Compound; Symmetry; System; Theory; Theoretical band gap [eV]; expt.
Ge₂SSe; Pmc2₁, orthorhombic; sheet, 1 ML; rev-vdW-DF2; 1.3; bulk Ge2SSe (alloy, Pnma): band gap 1.38 eV (polarised absorption and photoreflectance)